How well do first-principles methods describe CsSm2CuSe4 (Cmcm)?

### Volume
| source | value | notes |
|---|---|---|
| r2SCAN+rVV10 | 27.87 Å³/atom | calculated |
| r²SCAN | 28.48 Å³/atom | calculated |
| PBE | 28.82 Å³/atom | calculated |
| measured | 27.88 Å³/atom | diffraction |